DFT results

HSE06 gives GeAs2 in Pmc21 a theoretical min. direct gap of 1.80 eV. When GeAs2 (Pbam) is measured, the band gap is 1.06 eV.
r²SCAN predicts that CoOs2As6 in #2 has a calculated density of 9.92 g/cc, a ΔE vs. competing phases of 14 meV per atom and an E_coh per atom of 4.51 eV/atom.
r²SCAN gives Sr2Ti3O8 in #35 a ΔH_f of -3.39 eV/atom.
r²SCAN+rVV10 gives InBi3 in #164 a calculated density of 8.86 g/cc, a ΔE vs. competing phases of 93 meV per atom, an E_coh per atom of 2.50 eV/atom and a density of states at the Fermi level of 0.50 per eV per atom.
r²SCAN predicts that Sc4Rh7As6 in #229 has a ΔH_f of -1.03 eV/atom.
HSE06 gives magnesium metaborate (MgB2O4) in #82 a theoretical min. direct gap of 8.87 eV.
r²SCAN+U predicts that Ba6Sr4Mg2Ga2OsTa2W3O30 in Immm has a Young's modulus E of 224 GPa.
r²SCAN predicts that Tc2Os7C in #187 has a theoretical E_gap of 0.00 eV.
HSE06 gives La3Al5O12 in #230 a theoretical E_gap of 5.24 eV.
r²SCAN gives RbNa2PO4 in #33 a modulus of rigidity (G) of 24 GPa and a Young's modulus E of 62 GPa.
r²SCAN+rVV10 gives Rb3TlRe4Se10 in #146 a magnetic moment of 0.00 μB/atom.
r²SCAN+rVV10 gives YSe2S in Cmcm a theoretical E_gap of 0.00 eV.